How well do first-principles methods describe SrAlH5 (Pbcm)?

Volume: calculated: DFT (r2SCAN) 10.37 Å³/atom | experiment: 10.49 Å³/atom (diffraction)